DFT results

According to r²SCAN+rVV10, PbTeO3 in P41 has a volume of 16.7 Å³/atom. As measured, PbTeO3 (C2/c) has a volume of 17.46 Å³/atom (295 K, diffraction).
According to r2SCAN, the (201) ThCu2Ge2 surface in C2/m, No. 12 has a surface energy of 1.06 J/m2.
At the r²SCAN+rVV10 level, B6As in R-3m shows an elongation of the equilibrium shape of 1.078, a flatness of the equilibrium shape of 1, a share of the equilibrium shape on its main form of face of 47 %, a mean surface energy of the equilibrium shape of 2.57 J/m², a formation energy of a 5 nm particle of -0.020 eV per atom and a sphericity of the equilibrium shape of 0.93.
At the r2SCAN level, SiBr3F in Pnma, No. 62 shows a formation energy of -1.52 eV/atom.
At the r2SCAN level, the (310) Hf2MoSi2 surface in P4/mbm, No. 127 shows a work function of 4.33 eV.
According to r2SCAN, cubic perovskite SrSnO3 has a density of 6.31 g/cm³, an energy above competing phases of 35 meV/atom and a cohesive energy of 5.16 eV/atom. Experiment gives SrSnO3 (orthorhombic, Pnma) a density of 6.56 g/cm³ (powder, X-ray density).
According to HSE06, Ba8La15ScO32 in R-3m, No. 166 has a calculated band gap of 4.77 eV.
At the r2SCAN level, VNi in I41/amd, No. 141 shows a calculated band gap of 0.00 eV.